Computed values

[SevenNet-0 (machine-learned potential)] K2AlF6 (P-3m1, no. 164), 5 GPa: average volume per atom = 13.1 Å³ per atom
[MS1] Pd2CuIn (P4/mmm, no. 123): average volume per atom = 15.0 Å³ per atom
[OFR2] Ti2Nb2Si3 (R-3m): average volume per atom = 16.8 Å³ per atom
[HSE06+D3] C18H16O4S2 (P21/c), at 4 GPa: average volume per atom = 8.4 Å³ per atom; vs experiment: C18H16O4S2 (P21/c) at ambient pressure: volume 10.39 Å³/atom (293 K, diffraction)
[r²SCAN] Pr2Zr2O5S2 (I4/mmm), at 5 GPa: average volume per atom = 17.0 Å³ per atom
[optPBE-vdW] α-PbO2, +0.8% [001] uniaxial strain: average volume per atom = 14.5 Å³ per atom; vs experiment: unstrained PbO2 (Pbcn): volume 13.49 Å³/atom (diffraction)
[optPBE-vdW] NiAg4 (Immm, no. 71): average volume per atom = 16.6 Å³ per atom
[LAK] delta-AuSn: average volume per atom = 25.2 Å³ per atom; vs experiment: volume 22.35 Å³/atom (diffraction)